| Compound | Space group | Case | experimental value | Method | Remark | Result |
|---|---|---|---|---|---|---|
| MnIr₂In₄ | R3̄m | - | - | MACE-MPA-0 (machine-learned potential) | not the ground state | E_f -0.10 eV per atom |
| C3H5N9 | P-1 | +2% biaxial strain in the (001) plane, other dimensions held | - | HSE06+D3 | - | calculated smallest valence-to-conduction band gap at the same k-point 4.880 eV; strain energy 0.642 meV/atom; ⟨σ∥⟩ (tension positive) 1.013 GPa |
| Co₂Ag₂CuRh | C2/m | - | - | PET-OMat-S (machine-learned potential) | - | E_f 0.27 eV per atom |
| Sr₂FeTaO₆ | P4/mmm | (001) biaxial strain, ε = +1% | - | rev-vdW-DF2+U | - | largest single-site spin moment (m_max) 4.295 μB |
| C₁₀H₂₂MgN₄O₁₆P₄ | P1̄ | - | volume 9.42 Å³/atom (294 K, diffraction) | PET-OMAD-S+D3(BJ) (machine-learned potential) | - | average volume per atom 8.8 Å3/atom |
| Si₂N₂O | Cmc2₁ | strained +3.6% in shear between [100] and [010] | - | DFT (r2SCAN) | - | harmonic mean of the directional hole effective masses 2.412 m0; strain energy 3.832 meV/atom; tangential stress 2.864 GPa |
| La₃Y₃Pd₈ | R3 | - | - | hybrid DFT (HSE06) | - | average volume per atom 22.2 Å3/atom |
| W₂O₅ | C2/c | (001) biaxial strain, ε = -3% | - | DFT-PBEsol | - | average volume per atom 11.4 Å3/atom |